DFT results

According to HSE06 hybrid DFT, trigonal In3AsTe2Br2 (P3m1) has a theoretical direct gap Eg^dir of 1.66 eV.

According to HSE06 hybrid DFT, trigonal magnesium manganese antimonide (MgMn2Sb2) (P-3m1) has a theoretical direct gap Eg^dir of 1.20 eV.

At the PBE0 level, monoclinic sodium lithium aluminum fluoride (Na2LiAlF6) (P21/c) shows a theoretical direct gap Eg^dir of 10.55 eV and a mass per unit volume of 3.05 g/cc.

According to HSE06 hybrid DFT, BiCl3 (P-3) has a theoretical direct gap Eg^dir of 4.75 eV.

In experiments on Mg2SiO4 (Pnma), the optical gap is 7.5 eV (forsterite, single crystal, onset of absorption, possibly excitonic, band gap may be higher, optical transmission). At the HSE06 hybrid DFT level, forsterite (Mg2SiO4) shows a theoretical direct gap Eg^dir of 6.69 eV.

At the HSE06 hybrid DFT level, orthorhombic silver rhenium oxide (AgReO4) (Cmcm) shows a theoretical direct gap Eg^dir of 3.78 eV.

Experiment gives Cu2SiS3 (Cc) a band gap of 2.56 eV (powder) and a density of 3.63 g/cm³ (low-temperature). According to HSE06 hybrid DFT, monoclinic Cu2SiS3 (Cc) has a theoretical direct gap Eg^dir of 2.52 eV, a mass per unit volume of 3.90 g/cc and an energy relative to the most stable decomposition products of -32 meV per atom.

According to HSE06 hybrid DFT, PbSO4 (I41/a) has a theoretical direct gap Eg^dir of 5.52 eV.